{"compound": "B₈O", "space_group": "Pm", "method": "r²SCAN", "ratio of bulk modulus to shear modulus": 1.09, "longitudinal elastic wave velocity (vl) [km/s]": 13.7, "speed of sound (transverse waves) [km/s]": 8.80, "average acoustic velocity [km/s]": 9.67, "T_Debye [K]": 1479, "κ_min [W/m·K]": 4.6}
{"compound": "CaCu3Al2", "space_group": "Cmmm", "method": "r²SCAN", "remark": "metallic, and in good metals electrons carry most of the heat", "ratio of bulk modulus to shear modulus": 1.70, "longitudinal elastic wave velocity (vl) [km/s]": 5.85, "speed of sound (transverse waves) [km/s]": 3.35, "average acoustic velocity [km/s]": 3.73, "T_Debye [K]": 440, "κ_min [W/m·K]": 1.1}
{"compound": "ScNb₂Ga₂", "space_group": "P4/mbm", "method": "r²SCAN", "remark": "metallic, and in good metals electrons carry most of the heat", "ratio of bulk modulus to shear modulus": 1.54, "longitudinal elastic wave velocity (vl) [km/s]": 6.11, "speed of sound (transverse waves) [km/s]": 3.61, "average acoustic velocity [km/s]": 3.99, "T_Debye [K]": 457, "κ_min [W/m·K]": 1.1}
{"compound": "CaRhPdGa2", "space_group": "I-4m2", "method": "r²SCAN", "remark": "metallic, and in good metals electrons carry most of the heat", "ratio of bulk modulus to shear modulus": 2.34, "longitudinal elastic wave velocity (vl) [km/s]": 4.63, "speed of sound (transverse waves) [km/s]": 2.42, "average acoustic velocity [km/s]": 2.70, "T_Debye [K]": 305, "κ_min [W/m·K]": 0.76}
{"compound": "C₂₂H₂₀F₄I₂N₄O₂", "space_group": "P-1", "method": "r2SCAN+rVV10", "ratio of bulk modulus to shear modulus": 1.98, "longitudinal elastic wave velocity (vl) [km/s]": 3.21, "speed of sound (transverse waves) [km/s]": 1.76, "average acoustic velocity [km/s]": 1.97, "T_Debye [K]": 269, "κ_min [W/m·K]": 0.79}
{"compound": "Fe₂VSn", "space_group": "Fm-3m", "method": "r²SCAN", "remark": "metallic, and in good metals electrons carry most of the heat", "ratio of bulk modulus to shear modulus": 1.98, "longitudinal elastic wave velocity (vl) [km/s]": 5.46, "speed of sound (transverse waves) [km/s]": 3.00, "average acoustic velocity [km/s]": 3.35, "T_Debye [K]": 416, "κ_min [W/m·K]": 1.1}
{"compound": "olivine lithium iron arsenate", "space_group": "Pnma", "method": "r2SCAN+U", "ratio of bulk modulus to shear modulus": 2.03, "longitudinal elastic wave velocity (vl) [km/s]": 5.90, "speed of sound (transverse waves) [km/s]": 3.21, "average acoustic velocity [km/s]": 3.59, "T_Debye [K]": 477, "κ_min [W/m·K]": 1.4}
{"compound": "La₃RhO₆", "space_group": "R-3", "method": "r²SCAN", "ratio of bulk modulus to shear modulus": 2.79, "longitudinal elastic wave velocity (vl) [km/s]": 5.31, "speed of sound (transverse waves) [km/s]": 2.62, "average acoustic velocity [km/s]": 2.94, "T_Debye [K]": 351, "κ_min [W/m·K]": 0.94}
{"compound": "La₇Ni₅In₆Ge₃", "space_group": "P-6", "method": "r²SCAN", "remark": "metallic, and in good metals electrons carry most of the heat", "ratio of bulk modulus to shear modulus": 2.18, "longitudinal elastic wave velocity (vl) [km/s]": 4.01, "speed of sound (transverse waves) [km/s]": 2.14, "average acoustic velocity [km/s]": 2.39, "T_Debye [K]": 250, "κ_min [W/m·K]": 0.57}
{"compound": "Ca₂LaCu₂Al₇", "space_group": "R-3m", "method": "r²SCAN", "remark": "metallic, and in good metals electrons carry most of the heat", "ratio of bulk modulus to shear modulus": 1.39, "longitudinal elastic wave velocity (vl) [km/s]": 6.23, "speed of sound (transverse waves) [km/s]": 3.78, "average acoustic velocity [km/s]": 4.18, "T_Debye [K]": 463, "κ_min [W/m·K]": 1.1}
{"compound": "TaRh2", "space_group": "Cmmm", "method": "r²SCAN", "remark": "metallic, and in good metals electrons carry most of the heat", "ratio of bulk modulus to shear modulus": 2.45, "longitudinal elastic wave velocity (vl) [km/s]": 5.41, "speed of sound (transverse waves) [km/s]": 2.78, "average acoustic velocity [km/s]": 3.12, "T_Debye [K]": 377, "κ_min [W/m·K]": 1.0}
{"compound": "BeZnSi2As4", "space_group": "I-4", "method": "r²SCAN", "ratio of bulk modulus to shear modulus": 1.44, "longitudinal elastic wave velocity (vl) [km/s]": 5.90, "speed of sound (transverse waves) [km/s]": 3.54, "average acoustic velocity [km/s]": 3.92, "T_Debye [K]": 429, "κ_min [W/m·K]": 0.98}
{"compound": "C₁₀H₆CuN₄NiS₄", "space_group": "P4₂/mmc", "method": "r2SCAN+rVV10", "ratio of bulk modulus to shear modulus": 3.58, "longitudinal elastic wave velocity (vl) [km/s]": 4.42, "speed of sound (transverse waves) [km/s]": 1.99, "average acoustic velocity [km/s]": 2.25, "T_Debye [K]": 276, "κ_min [W/m·K]": 0.80}
{"compound": "HfPd6Zn", "space_group": "P4/mmm", "method": "r²SCAN", "remark": "metallic, and in good metals electrons carry most of the heat", "ratio of bulk modulus to shear modulus": 3.14, "longitudinal elastic wave velocity (vl) [km/s]": 4.61, "speed of sound (transverse waves) [km/s]": 2.18, "average acoustic velocity [km/s]": 2.45, "T_Debye [K]": 295, "κ_min [W/m·K]": 0.81}
{"compound": "HoS", "space_group": "Fm-3m", "method": "r²SCAN", "remark": "metallic, and in good metals electrons carry most of the heat", "ratio of bulk modulus to shear modulus": 2.17, "longitudinal elastic wave velocity (vl) [km/s]": 4.67, "speed of sound (transverse waves) [km/s]": 2.50, "average acoustic velocity [km/s]": 2.79, "T_Debye [K]": 304, "κ_min [W/m·K]": 0.72}
{"compound": "ErCu₂Si₂", "space_group": "I4/mmm", "method": "r²SCAN", "remark": "metallic, and in good metals electrons carry most of the heat", "ratio of bulk modulus to shear modulus": 1.60, "longitudinal elastic wave velocity (vl) [km/s]": 5.56, "speed of sound (transverse waves) [km/s]": 3.25, "average acoustic velocity [km/s]": 3.60, "T_Debye [K]": 432, "κ_min [W/m·K]": 1.1}
{"compound": "Cs₂NaAs", "space_group": "P6₃/mmc", "method": "r2SCAN+rVV10", "ratio of bulk modulus to shear modulus": 1.73, "longitudinal elastic wave velocity (vl) [km/s]": 2.57, "speed of sound (transverse waves) [km/s]": 1.47, "average acoustic velocity [km/s]": 1.63, "T_Debye [K]": 143, "κ_min [W/m·K]": 0.27}
{"compound": "aragonite-type strontium carbonate", "method": "r²SCAN", "ratio of bulk modulus to shear modulus": 1.97, "longitudinal elastic wave velocity (vl) [km/s]": 5.37, "speed of sound (transverse waves) [km/s]": 2.95, "average acoustic velocity [km/s]": 3.29, "T_Debye [K]": 418, "κ_min [W/m·K]": 1.1, "lab value": "longitudinal speed of sound = 5.3 km/s (isotropic average from Brillouin elastic constants), transverse speed of sound = 2.8 km/s (isotropic average from Brillouin elastic constants)"}
{"compound": "Y4Ag", "space_group": "I4/mmm", "method": "r²SCAN", "remark": "metallic, and in good metals electrons carry most of the heat", "ratio of bulk modulus to shear modulus": 1.76, "longitudinal elastic wave velocity (vl) [km/s]": 3.96, "speed of sound (transverse waves) [km/s]": 2.25, "average acoustic velocity [km/s]": 2.50, "T_Debye [K]": 241, "κ_min [W/m·K]": 0.49}
{"compound": "ScZrZnAl", "space_group": "P4mm", "method": "r²SCAN", "remark": "metallic, and in good metals electrons carry most of the heat", "ratio of bulk modulus to shear modulus": 1.97, "longitudinal elastic wave velocity (vl) [km/s]": 5.67, "speed of sound (transverse waves) [km/s]": 3.12, "average acoustic velocity [km/s]": 3.48, "T_Debye [K]": 390, "κ_min [W/m·K]": 0.94}
{"compound": "SnSbSe₂", "space_group": "P2₁/m", "method": "r2SCAN+rVV10", "remark": "metallic, and in good metals electrons carry most of the heat", "ratio of bulk modulus to shear modulus": 1.93, "longitudinal elastic wave velocity (vl) [km/s]": 2.82, "speed of sound (transverse waves) [km/s]": 1.56, "average acoustic velocity [km/s]": 1.74, "T_Debye [K]": 171, "κ_min [W/m·K]": 0.36}
{"compound": "MgCu2In", "space_group": "P63/mmc", "method": "r²SCAN", "remark": "metallic, and in good metals electrons carry most of the heat", "ratio of bulk modulus to shear modulus": 1.99, "longitudinal elastic wave velocity (vl) [km/s]": 4.69, "speed of sound (transverse waves) [km/s]": 2.57, "average acoustic velocity [km/s]": 2.87, "T_Debye [K]": 335, "κ_min [W/m·K]": 0.84}
{"compound": "Sc₃Fe₈Zn", "space_group": "R3m", "method": "r²SCAN", "remark": "metallic, and in good metals electrons carry most of the heat", "ratio of bulk modulus to shear modulus": 1.83, "longitudinal elastic wave velocity (vl) [km/s]": 5.75, "speed of sound (transverse waves) [km/s]": 3.23, "average acoustic velocity [km/s]": 3.60, "T_Debye [K]": 442, "κ_min [W/m·K]": 1.2}
{"compound": "MgFeRuP₂", "space_group": "I-4m2", "method": "r²SCAN", "remark": "metallic, and in good metals electrons carry most of the heat", "ratio of bulk modulus to shear modulus": 2.07, "longitudinal elastic wave velocity (vl) [km/s]": 6.41, "speed of sound (transverse waves) [km/s]": 3.47, "average acoustic velocity [km/s]": 3.88, "T_Debye [K]": 480, "κ_min [W/m·K]": 1.3}